Simulation summary

At the hybrid DFT (HSE06) level, tetragonal ZrPdAg in P4/nmm shows a computed E_gap of 0.00 eV.
According to MACE-MPA-0 (machine-learned potential), monoclinic LiO₂Cl in C2/c has an isotropic shear modulus μ (Hill approximation) of 16.93 GPa, an E_Hill of 43.73 GPa, a Hill-averaged Poisson ratio of 0.292, an isotropic aggregate VP of 4.853 km/s, a S-wave velocity of the polycrystalline material of 2.631 km/s and a θD from the mean sound velocity of 375.4 K.
According to PET-OMat-S (machine-learned potential), rhombohedral Hg₄Be₃Se₂Te₅ in R3m has an E_f of -0.19 eV atom⁻¹.
At the DFT (r2SCAN) level, orthorhombic SrAg₂GaGe in Imm2 shows a computed E_gap of 0.00 eV.
According to r2SCAN+SOC, InAl2P2Sb in P3m1 has a density of states N(E) averaged over approximately EF ± 0.2 eV of 0.087 states/eV per atom.
At the DFT-PBEsol level, cubic MnFeNiGa in F4̄3m (at p = 2.5 GPa) shows a lowest q = 0 optical phonon frequency ν_opt (minus sign if imaginary) of 218.0 cm^-1.
According to DFT-PBEsol, Ni3In2Se2 in R-3m (-2.25% biaxial strain in the (11-20) plane, other dimensions held) has a lowest q = 0 optical phonon frequency ν_opt (minus sign if imaginary) of 88.18 cm^-1.
At the DFT (LDA) level, rock-salt PbSe (remark: without LO-TO splitting) shows a highest-frequency Γ mode without LO–TO splitting of 40 cm^-1. In the lab, it shows a zone-centre TO phonon of 44 cm⁻¹ (NaCl type, 77 K).
According to DFT-PBEsol, rhombohedral TaNiCo₃Cu in R3m has an enthalpy of mixing ΔH_mix from the F4̄3m end members TaNiCu₄ and TaNiCo₄ of 34.53 meV per atom, a Hill-averaged Poisson ratio of 0.307, an isotropic aggregate VP of 5.723 km/s, a S-wave velocity of the polycrystalline material of 3.020 km/s and a θD from the mean sound velocity of 443.6 K.
At the MS-B86bl level, orthorhombic SnSi₂ in Imma ((001) in-plane biaxial strain of -0.75%) shows a density of states N(E) averaged over approximately EF ± 0.2 eV of 0.105 states/eV per atom.
According to EAM (force field), monoclinic NiCu₂Ag in P2/m has an isotropic shear modulus μ (Hill approximation) of 21.00 GPa, an E_Hill of 59.35 GPa, a highest zone-center phonon frequency of the computed cell of 255.7 cm^-1, an enthalpy of mixing ΔH_mix from the R3̄m end members NiCu₃ and NiAg₃ of 70.93 meV per atom, a Hill-averaged Poisson ratio of 0.413 and an isotropic aggregate VP of 3.947 km/s.
According to r2SCAN-L, trigonal Sn₂GeSi₉ in P3m1 (+2.4% uniaxial deformation along [0001]) has an atomic volume of 22.8 A^3/atom.
According to PBEsol+DMFT, MAX-phase Nb₂GaC has a largest long-lived d-shell local moment in the paramagnetic state of 0.090 Bohr magnetons, a largest unscreened (instantaneous) d-shell local moment of 1.694 Bohr magnetons and a quasiparticle mass enhancement 1/Z of 1.083.
According to DFT-PBEsol, trigonal LaCuS₂ in P3m1 (+0.75% [0001]/[11̄00] shear strain) has a strain-induced change in total energy of 0.081 meV per atom and a shear stress of 0.160 GPa.
At the evGW0@PBEsol level, 6H-SiC ((0001) in-plane biaxial strain of +2.4%) shows a computed smallest valence-to-conduction band gap at the same k-point of 4.117 eV. In experiments on unstrained SiC (3C, F-43m), the smallest direct gap is 6.0 eV (298 K).
At the r2SCAN+rVV10 level, TiSnPtSe6 in P312 (at 3 GPa) shows a change in cell volume of -8.080 %.
According to DFT (r2SCAN), antiperovskite Mn₃AgN in Pm3̄m (remark: not the ground state) has a mass density of 7.285 g/cm^3, an average nearest-neighbour interatomic distance of 2.181 angstrom, a unit-cell parameter a of 4.028 angstrom and a mean bond length between the Ag site and its 12 nearest neighbours of 2.848 angstrom. As measured, Mn3AgN (Pm-3m) has a = 4.019 Å (Mn4N type, 298 K).
According to DFT (r2SCAN), orthorhombic K₂PtS₂ in Cmc2₁ (at p = 3 GPa) has a lowest q = 0 optical phonon frequency ν_opt (minus sign if imaginary) of 23.88 cm^-1, a ⟨ε∞⟩ of 4.982 and an isotropically averaged refractive index n(λ → ∞) of 2.232.
According to DFT-PBEsol, cubic TiRhCo₄ in F4̄3m has a bulk modulus B0 of 227 GPa.
According to MS1, SrPbBr4 in P4/mmm has an electron effective mass of 0.40 m0.
At the hybrid DFT (HSE06) level, rhombohedral Na₂CaPbBr₆ in R3 shows a lowest q = 0 optical phonon frequency ν_opt (minus sign if imaginary) of 46.83 cm^-1.
At the DFT (LDA) level, HfRuI6 in P-31m shows an E_f of -1.01 eV atom⁻¹.
According to DFT-PBEsol, tetragonal Mo₂Cu in I4/mmm has an orientationally averaged ρλ figure of merit of 8.153 10⁻¹⁶ Ω m², an in-plane ρλ product of 7.953 10⁻¹⁶ Ω m², an out-of-plane (c-axis) ρλ product of 8.585 10⁻¹⁶ Ω m², a Hill-averaged Poisson ratio of 0.360, an isotropic aggregate VP of 5.720 km/s and a S-wave velocity of the polycrystalline material of 2.678 km/s.
At the DFT (r2SCAN) level, orthorhombic TiNbRu₃Ga in Amm2 shows a longest center-to-vertex distance in the Nb coordination polyhedron of 3.147 angstrom.
At the rMS-RPBEl level, monoclinic Zr₂TiPtSi₄ in Pm (remark: doubtful: it includes the strain energy of another functional's geometry) shows an E_f of -0.68 eV atom⁻¹.
At the DFT (r2SCAN) level, orthorhombic ReRh₂ in Cmcm shows a mass density of 15.64 g/cm^3, an average nearest-neighbour interatomic distance of 2.662 angstrom, a unit-cell parameter a of 2.703 angstrom, a lattice constant b of 14.19 angstrom, a c of 4.341 angstrom and a mean bond length between the Re site and its 12 nearest neighbours of 2.696 angstrom.
At the hybrid DFT (HSE06) level, tetragonal LaPtGe₂Sn in I4mm shows a single-crystal elastic constant C33 of 149.5 GPa, a single-crystal elastic constant C44 of 26.69 GPa, a Hill-averaged Poisson ratio of 0.348, an isotropic aggregate VP of 3.946 km/s, a S-wave velocity of the polycrystalline material of 1.904 km/s and a θD from the mean sound velocity of 227.3 K.
At the DFT (r2SCAN) level, orthorhombic PbCl₂ (at p = 4 GPa) shows an atomic volume of 24.0 A^3/atom. In the lab, PbCl2 (Pnma) at ambient pressure shows a volume of 25.91 Å³/atom (diffraction).
According to HSEsol+SOC, Hf2V3Pt in R-3m has a density of states N(E) averaged over approximately EF ± 0.2 eV of 0.617 states/eV per atom.
At the DFT (LDA) level, trigonal In₄P₂AsSb in P3m1 shows an atomic volume of 27.7 A^3/atom.
According to WC, CdNb2O6 in C2/m (remark: doubtful: it includes the strain energy of another functional's geometry) has an E_f of -2.41 eV atom⁻¹.
At the DFT-PBEsol level, cubic Li₃Cu in Fm3̄m shows a density of states N(E) averaged over approximately EF ± 0.2 eV of 0.380 states/eV per atom, an average vF of 7.068 10⁵ m/s, an isotropic shear modulus μ (Hill approximation) of 8.25 GPa, an E_Hill of 22.57 GPa, a single-crystal elastic constant C11 of 30.31 GPa and a single-crystal elastic constant C12 of 27.67 GPa.